First-principles data

tetragonal DyCo4B4 in P4_2/nmc, no. 137 by PBE → cell volume per atom 9.7 Å^3/atom
trigonal HgZnSeTe in P3m1, no. 156, +3% biaxial strain parallel to (11-20) by Stillinger-Weber (force field) → lowest zone-centre optic mode frequency (negative when imaginary) 55.13 1/cm
trigonal Cu2GaScO4 in P-3m1, no. 164 by AM05 → heat of formation -1.87 eV atom⁻¹
orthorhombic Ni2GeSi in Pmn2_1, no. 31 by rSCAN → DOS near E_F (about ±0.2 eV) 0.292 states/eV per atom
hexagonal SiO2 in P6_222, no. 180, -2.4% biaxial strain parallel to (10-10) by optB88-vdW → elastic strain energy 9.141 meV per atom, mean biaxial stress (tension positive) -4.352 GPa
Pb2SSe in R-3m by PBEsol → cell volume per atom 26.9 Å^3/atom
rock-salt YSb in Fm-3m, on the lattice of YBi by revPBE → DOS near E_F (about ±0.2 eV) 0.140 states/eV per atom
trigonal Al3PAsSb in P3m1, no. 156, uniaxially strained by +2% along [11-20] by PBE → calculated energy gap 0.45 eV
In2Ga2P3Sb in Amm2, -2.4% uniaxial strain along [100] by PBE → longest P bond length in the first coordination shell 2.594 Å, strain averaged over the two transverse directions 0.578 %
Al4P3As in Amm2 by r2SCAN → lowest zone-centre optic mode frequency (negative when imaginary) 93.25 1/cm
GaSb by PBEsol → H_V (empirical estimate) 4.686 GPa, polycrystalline P-wave velocity 4.100 km s⁻¹, speed of sound (shear waves, polycrystal) 2.362 km s⁻¹, elastic-constant Debye temperature T_D 255.4 K; vs experimental value: Knoop hardness = 4.5 GPa, longitudinal speed of sound = 4.3 km/s, transverse speed of sound = 2.52 km/s, Debye temperature = 265 K (bulk value)
cubic Li2Lu in Fd-3m, no. 227 by PBEsol → heat of formation 0.15 eV atom⁻¹
SrSn2As2 in R-3m, on the lattice of NaSn2As2 by LAK (remark: doubtful) → DOS near E_F (about ±0.2 eV) 0.054 states/eV per atom
tetragonal LiH2N, pressure: 6 GPa by MACE-MPA-0 (machine-learned potential) → cell volume per atom 7.2 Å^3/atom; vs experimental value: LiH2N (I-4) at ambient pressure: volume = 8.13 Å³/atom (diffraction)
tetragonal NdZn2Si2 in I4/mmm, no. 139, pressure: 8 GPa by PBEsol → magnetic moment per atom 0.71 μ_B/atom
orthorhombic Fe6Co5Ni in Cmmm, no. 65, +2% biaxial strain parallel to (100) by PBE → longest Ni bond length in the first coordination shell 2.486 Å, ε_zz (z normal to the (100) plane) -2.445 %
VAsBr, two-dimensional (2D) nanosheet, both in-plane lattice constants changed by +3% by PBEsol → magnetic moment per atom 0.18 μ_B/atom
hexagonal antiperovskite NaBa3N by MS2 (remark: doubtful: it includes the strain energy of another functional's geometry) → heat of formation -0.36 eV atom⁻¹
tetragonal ScPb2NbO6 in P4/mmm, no. 123 by revPBE (remark: doubtful) → electron effective mass m* 0.44 m_0
WMo3SeTe7, sheet, +1% biaxial strain in its plane by PBEsol → average nearest-neighbor distance 2.696 Å, thickness excluding van der Waals radii 10.59 Å, minimum first-shell coordination distance d_min of Mo 2.604 Å, longest Mo bond length in the first coordination shell 2.942 Å
SrTiO3 in P4/mbm, -1.6% biaxial strain in the (110) plane by PBEsol → calculated energy gap 1.79 eV; vs experimental value: SrTiO3 (perovskite): band gap = 3.2 eV (n-type anode, band-gap light photon energy)
hexagonal NbP in P-6m2, no. 187, +0.5% biaxial strain parallel to (0001) by PBEsol → cell volume per atom 15.7 Å^3/atom
2H-SiC, -0.5% biaxial strain parallel to (0001) by PBE → elastic strain energy 0.995 meV per atom, mean biaxial stress (tension positive) -2.991 GPa
tetragonal Sr2ZrPbO6 in I4/m, no. 87 by HSE06@PBE → calculated energy gap 4.07 eV